Task: estimate the DFT (LDA) result for RbK2NaCl4 (space group P2/m).
Answer: electron effective mass 0.41 m_0

Q: What does r²SCAN+rVV10 give for MgGeTe2 (space group P6_3mc)?
A: The cell volume per atom is 32 Å³/atom.

Q: What does DFT (r2SCAN) give for SrHfF6 (space group Fm-3m) (R-3 symmetry prior to optimization)?
A: The energy per atom referenced to the Fm-3m structure is 0.00 meV per atom.

Q: What does OFR2 give for HfAl2 (space group P6/mmm)?
A: The near-Fermi-level density of states (DOS, window half-width ≈ 0.4 eV) is 0.507 states/eV per atom.

Task: estimate the hybrid DFT (HSE06) result for TiZn2Sb (space group P4/mmm) (remark: doubtful).
Answer: mean Fermi velocity ⟨vF⟩ 5.866 10⁵ m/s

Task: estimate the hybrid DFT (HSE06) result for TiNbCN (space group I-4m2) (remark: doubtful: it includes the strain energy of another functional's geometry).
Answer: formation energy per atom -1.2 eV/atom

Q: What does DFT (r2SCAN) give for sodium bismuth titanate (space group Imm2) (at the lattice parameters of NaBiHf2O6)?
A: The theoretical energy band gap is 3.1 eV.
Measurements on unstrained Na0.5Bi0.5TiO3 (alloy, R3c) find an optical gap of 3.03 eV (ceramic, direct-gap Tauc plot, UV-visible Tauc plot).

Task: estimate the hybrid DFT (HSE06) result for ordered In0.5Al0.5Ge (space group P4/mmm) (at the lattice parameters of InAlSn2) (remark: doubtful: it relaxed to a cell whose proportions differ from the given one's by over 8%).
Answer: lowest zone-center optical phonon frequency (negative if imaginary) -27.95 cm⁻¹

Task: estimate the DFT (LDA) result for LiFeF6 (space group R-3) (shear strain of +5.4% between the [0001] and [11-20] directions).
Answer: largest on-site spin moment 2.274 μ_B

Task: estimate the DFT (LDA) result for ScPb2NbO6 (space group Amm2).
Answer: cell volume per atom 13 Å³/atom

Task: estimate the PET-OMat-S (machine-learned potential) result for Zn5S3Te2 (space group C2) (remark: without LO-TO splitting).
Answer: top zone-centre optical mode 290 cm⁻¹

Q: What does DFT (r2SCAN) give for RbCdSbBr3Cl3 (space group P1) (uniaxial strain ∥ [100]: -1.6%)?
A: The static relative permittivity is 12.

Q: What does DFT (r2SCAN) give for ordered Sr0.75Ca0.25Te (space group Cmmm)?
A: The formation energy per atom is -2.0 eV/atom.

Task: estimate the hybrid DFT (HSE06) result for chalcopyrite ZnSnAs2 (space group I-42d) (at 2 GPa).
Answer: theoretical min. direct gap 0.830 eV
In experiments on ZnSnAs2 (chalcopyrite, I-42d) at ambient pressure, the band gap is 0.73 eV (at Γ).

Q: What does r²SCAN+D3(BJ) give for silicon tetrabromide (space group I-42m) (at 1 GPa)?
A: The cell volume per atom is 31 Å³/atom.
When SiBr4 (P21/c) at ambient pressure is measured, the volume is 33.91 Å³/atom (147 K, diffraction).

Q: What does r²SCAN+SOC give for ScInGaAl (space group Pmmm)?
A: The near-Fermi-level density of states (DOS, window half-width ≈ 0.2 eV) is 0.401 states/eV per atom.